Calculated properties

Compound & Space group & System & Method & Remark & Result & experimental value \\
\hline
C49 TiSi2 & Cmcm & (001) surface, 8.9 Å film & PBEsol & - & E_vac − E_F 4.39 eV & TiSi2 (Fddd): work function = 3.95 eV \\
orthorhombic In2Te5 & Cmc2_1, no. 36 & 2D slab, layer count 1 & HSE06@PBE & - & calculated energy gap 1.65 eV & - \\
rock-salt ZrN & - & Ti-for-Zr substitution, on 1 of 16 sublattice sites & PBEsol & - & substitution energy E_sub 0.43 eV & - \\
W2MoN3 & P-6m2 & (11-20) surface, 5.7 Å film & SevenNet-l3i5 (machine-learned potential) & - & surface energy γ 1.60 J/m² & - \\
InGaN2 & Pmc21 & (010) surface, 11.7 Å film & PBE & - & calculated minimum direct energy gap 0.576 eV & In0.5Ga0.5N (alloy, wurtzite, P63mc): band gap = 1.75 eV (film, 295 K, optical absorption) \\
monoclinic TaWMo2S5Se3 & Pm, no. 6 & - & PBE+D3(BJ) & - & heat of formation -0.89 eV per atom & - \\
monoclinic Hf3Zr2TiN6 & C2/m, no. 12 & - & PBEsol & - & length of lattice vector a 10.01 Å; lattice parameter b 4.473 Å; lattice parameter c 6.341 Å; theoretical density 10.48 g/cm³; avg. NN distance r_NN 2.211 Å; lattice parameter β (conventional cell) 108.4 degrees & - \\
orthorhombic HfZr2CN2 & Immm, no. 71 & (001) surface, d_slab = 9.8 Å & r2SCAN+rVV10 & doubtful: it includes the strain energy of another functional's geometry & surface energy γ 2.76 J/m² & - \\
monoclinic HfTiV2O8 & Pm, no. 6 & - & HSE06 & - & net magnetic moment μ 0.17 Bohr magnetons per atom & - \\
rhombohedral Li2TaNbO6 & R3, no. 146 & neutral Nb antisite on the Ta site, 40-atom simulation cell & PBEsol & - & calculated widest DOS gap near the Fermi level E_F 3.519 eV; calculated energy gap between occupied and unoccupied states 3.519 eV & - \\
Ti2SiGe & C2/m & - & r2SCAN & - & electronic density of states near the Fermi level (within about 0.4 eV) 0.533 states/eV per atom & - \\
MgZnGeO4 & I212121 & neutral Ge vacancy, 28-atom cell, from the pure elements & PBEsol & doubtful: it includes the strain energy of another functional's geometry & formation energy 11.75 eV & - \\